First-principles data

## trigonal ZrNb3Ti2N6 (No. 156)
LAK results
calculated band gap: 0.00 eV

## trigonal PtSnS3Se (No. 156), +0.8% biaxial strain in the (0001) plane
HSE06@PBE results
calculated band gap: 1.12 eV

## Au2ZnO4 (I41/amd)
GGA-PBE results
calculated band gap: 0.81 eV

## monoclinic Sn2Au3Ag3 (No. 6), on the lattice of Ag3Cu3Sn2
GGA-PBEsol results
calculated band gap: 0.00 eV

## TiGeO4 (P-421m)
HSE results
calculated band gap: 3.13 eV

## hexagonal SnSe (tin(II) selenide) (No. 186)
GGA-PBE results
calculated band gap: 0.66 eV
expt.: SnSe (orthorhombic, Pnma): band gap 0.9 eV

## GaAl2N3 (P3m1), on the lattice of ScAl2N3
LDA (VWN) results
calculated band gap: 2.40 eV
expt.: GaAl2N3 (alloy, P63mc): band gap 4.87 eV (film, optical transmittance and reflectance)

## rhombohedral Al2Ga2AsSb3 (No. 160), -2.25% uniaxial strain along [0001]
B3LYP results
calculated band gap: 1.29 eV